{"compound": "kesterite-type CZTSe", "system": "gold replacing copper (Au_Cu) (site 1 of 2), site fraction 1/10", "method": "M11", "calculated widest gap near the Fermi level [eV]": 5.040, "calculated gap between filled and empty levels [eV]": 5.040, "experiment": "undoped Cu2ZnSnSe4 (tetragonal (kesterite or stannite), I-4): band gap 0.95 eV (300 K, spectroscopic ellipsometry)"}
{"compound": "Cd₇S₆Se", "space_group": "P1", "method": "r2SCAN meta-GGA", "calculated widest gap near the Fermi level [eV]": 1.393, "calculated gap between filled and empty levels [eV]": 1.393}
{"compound": "K₂CaHfSe₄", "space_group": "P2/m", "system": "strontium replacing potassium (Sr_K) (site 2 of 2), site fraction 1/8", "method": "HSE06 hybrid DFT", "calculated widest gap near the Fermi level [eV]": 1.822, "calculated gap between filled and empty levels [eV]": 0.000}
{"compound": "SrSiO3", "space_group": "Pm-3m", "system": "Pt substituting for Si, 1 in 8", "method": "HSE06 hybrid DFT", "calculated widest gap near the Fermi level [eV]": 3.387, "calculated gap between filled and empty levels [eV]": 3.387}